First-principles data

In the lab, bulk CdS (greenockite, P63mc) shows a band gap of 2.4 eV. Calculations on the (11-20) surface of wurtzite cadmium sulfide (P63mc) (6.3 Å thick film) with PBE0@PBE yield a calculated VBM–CBM gap of 3.61 eV.
Experiment gives Bi2Se3 (R-3m) a band gap of 0.27 eV (tetradymite, 298 K). Calculations on rhombohedral bismuth selenide with HSE06@PBE yield a calculated VBM–CBM gap of 0.52 eV.
In the lab, bulk BiSbSe2Te (alloy, R-3m) shows a band gap of 0.16 eV (300 K, onset of infrared transmittance). Calculations on a 2D sheet of rhombohedral BiSbSe2Te (R3m) (3-layer) with PBE+D3(BJ) yield a calculated VBM–CBM gap of 0.49 eV.
Calculations on the (11-20) surface of ScBC (P63/mmc) (5.8 Å film) with r2SCAN yield a calculated VBM–CBM gap of 0.00 eV.